Simulation summary

formula, space group, case, theory, remark, result, experiment
KZn4(BO3)3, P2/c, on the r2SCAN structure, r²SCANh, -, computed direct band gap 4.40 eV, -
orthorhombic strontium indate, #62, -, revTPSS, -, volume per atom 13 Å^3/atom, volume 13.10 Å³/atom (diffraction)
triclinic NaYbP₂S₆, #2, -, optB86b-vdW, -, lattice constant a 6.817 Å; length of lattice vector b 7.059 Å; unit cell dimension c 9.052 Å; unit-cell parameter α 87.83 °; beta 87.34 °; angle between the a and b axes 89.05 °, -
cubic silicon hexaboride, -, -, HSE06+D3, D3 may have made this false, computed bandgap 0.5 eV, SiB6 (Pnnm): band gap 0.5 eV (approximate)
MoBr3, Pmmn, -, DFT-PBE, -, volume per atom 37 Å^3/atom, "volume 28.70 Å³/atom (298 K, diffraction)"
tetragonal Rb₂Cu₂TiS₄, #132, -, HSEsol, -, volume per atom 23 Å^3/atom, "volume 22.95 Å³/atom (153 K, diffraction)"
rhombohedral manganese phosphorus triselenide, #148, -, DFT-PBEsol, -, ΔH_f -0.2 eV/atom, -
honeycomb sodium iridate, -, -, DFT-PBE, -, spin moment at the Ir site 0.45 μB, "ordered moment 0.22 μB (single crystal, for Ir, single-crystal neutron diffraction)"
roaldite (tetrairon nitride), -, -, DFT-PBEsol, -, lattice constant a 3.685 Å, "a = 3.795 Å (antiperovskite, bulk)"
alpha-gallium nitride, -, based on the r2SCAN crystal structure, diffusion Monte Carlo, -, E_coh 4.70 eV/atom, cohesive energy 4.48 eV per atom (wurtzite)
trigonal lithium hexafluorozirconate, -, -, SCAN, -, ΔH_f -3.7 eV/atom, -
tetragonal triiron phosphide, #82, -, DFT-PBE, -, aggregate shear modulus 75.5 GPa; isotropic Young's modulus 199 GPa; ν (polycrystalline) 0.320; elastic constant C11 251 GPa; elastic constant C12 166 GPa; elastic constant C13 133 GPa, -